Within r²SCAN+U, at the ground state's structure, monoclinic Cs₃YI₆ [P2₁/c] is found to have a Ce(III) 5d level depth below EC (est.) of 1.00 eV.

Within r²SCAN, orthorhombic MgZnS₂ [Pna2₁] is found to have an ε∞ (r2SCAN) of 4.49.

The (010) surface of In4SbAs3 [Pmn21] was studied in r²SCAN+rVV10, where its surface energy per unit area equals 0.55 J m-2.

Within r²SCAN, the (010) surface of Sc2FeRu2Al [Cmcm] is found to have a surface energy per unit area of 2.04 J m-2.

Within r²SCAN, the (110) surface of orthorhombic RuSbAs [Pmn2₁] (remark: on (110), nearest to Ru) is found to have a dissociation barrier of adsorbed H₂ (r2SCAN) of 0.12 eV, a r2SCAN final-state (FS) energy of H₂ split into neighbouring adsorbates of -0.53 eV and a r2SCAN TS energy for H₂ dissociation relative to the gas-phase molecule and clean surface of -0.52 eV.

Within r²SCAN, the (0001) surface of Zr6Pb3C4 [P-6m2] is found to have an E_vac − EF of 4.87 eV.

Within r²SCAN, trigonal Ag₇Zr₄O₁₂ [P31m] is found to have a calculated electronic band gap of 0.00 eV.

tetragonal ScNi₄P₃ [P4/mmm] was studied in r²SCAN, where its net magnetization equals 0.00 μB per atom.

Within r²SCAN, monoclinic CuHgZnBeAlTe₅ [C2] is found to have an ε∞ (r2SCAN) of 8.86.

HfTa2C2 [R-3m] was studied in PBEsol, where its bulk elastic modulus equals 262 GPa.

orthorhombic Sr₅As₂O₈ [Pmn2₁] was studied in HSE06, where its cell volume per atom equals 18.1 Å^3/atom.

Within PBEsol, orthorhombic Ru₂Ga₅Ge [Pnnm] is found to have a formation enthalpy of -0.29 eV/atom.

Within r²SCAN+rVV10, Bi2Te3 [Fddd] is found to have a modulus of elasticity in shear of 17 GPa and a Young's modulus (Y) of 41 GPa. As measured, Bi2Te3 (R-3m) has a shear modulus of 18 GPa (polycrystal, 300 K, resonant ultrasound) and a Young's modulus of 32 GPa.

orthorhombic LuYAl₂O₆ [Pmn2₁] was studied in HSE06, where its calculated smallest direct band-gap energy Eg,dir equals 7.70 eV and its calculated band gap including spin-orbit coupling equals 7.64 eV.

Within r²SCAN, rhombohedral HfMo₂O₈ [R3̄] (remark: with most of the surface rearranged) is found to have a flatness of the Wulff polyhedron of 1.

Within r²SCAN, orthorhombic Ru₂GeSi [Pmma] is found to have a net magnetization of 0.00 μB per atom.

Within vdW-DF3-opt2, monoclinic Sr₆Pb₁₂(OH)₄S₁₅Br₂ [C2/m] is found to have an exfoliation energy of 22.2 meV Å⁻², a single-layer E_vac − E_VBM (E_vac − EF for a metal) of 3.78 eV, a net sheet magnetisation of a free-standing layer of 0 μB per nm², a calculated bulk-to-monolayer band-gap widening of 0.04 eV and a vacuum level difference across the freestanding monolayer of 0.00 eV.

Within r²SCAN, monoclinic HgCd₃Nb₄O₁₄ [C2] is found to have a density of 6.61 g/cc, a decomposition energy ΔEd (compound minus competing phases) of 17 meV atom⁻¹ and an E_coh of 5.42 eV/atom.

Within r²SCAN, tetragonal CsSiTe₂ [I4̄2m] is found to have a density of 3.20 g/cc and a decomposition energy ΔEd (compound minus competing phases) of 38 meV atom⁻¹.

Within DD-RSH-CAM with spin-orbit coupling, trigonal BaSrCaMgSi₂O₈ [P3m1] is found to have a calculated DD-RSH-CAM minimum direct gap minus fundamental gap of 0.05 eV.

monoclinic Sr₂MgN₂ [P2₁/m] was studied in r²SCAN+rVV10, where its modulus of elasticity in shear equals 29 GPa and its Young's modulus (Y) equals 74 GPa.

trigonal Zr₁₉TiSb₁₂N₃Te [P312] was studied in r²SCAN, where its density equals 7.65 g/cc, its E_coh equals 5.44 eV/atom and its Fermi-level density of states equals 0.397 per eV per atom.

YCuAl [P-62m] was studied in r²SCAN, where its cell volume per atom equals 19.0 Å^3/atom.

Within r²SCAN, W5MnC6 [P-62m] is found to have a modulus of elasticity in shear of 278 GPa and a Young's modulus (Y) of 664 GPa.

monoclinic YOF [P2₁/c] was studied in r²SCAN, where its modulus of elasticity in shear equals 57 GPa and its Young's modulus (Y) equals 149 GPa.

Ta10Te5Se13 [Cmc21] was studied in r²SCAN+rVV10, where its cell volume per atom equals 22.5 Å^3/atom.

Within r²SCAN, monoclinic LiW₃O₉F [Cc] is found to have a formation enthalpy of -2.41 eV/atom.

The (311̄) surface of monoclinic Rb₃BiO [Cm] was studied in r²SCAN+rVV10 (remark: may be polar), where its surface energy per unit area equals 0.32 J m-2.

triclinic Cs₃Ta₂As₄O₁₂Cl [P1̄] was studied in evGW0 from r²SCAN, where its smallest direct gap from eigenvalue self-consistent GW0 equals 5.71 eV.

trigonal Ca₄Pd₃C₁₂ [P3̄m1] was studied in r²SCAN, where its formation enthalpy equals -0.23 eV/atom.

The (10-12) surface of AgTi3Se6 [P-31m] was studied in r²SCAN, where its surface energy per unit area equals 0.35 J m-2.

Within r²SCAN, rhombohedral RbBS₂ [R3̄c] is found to have a net magnetization of 0.00 μB per atom.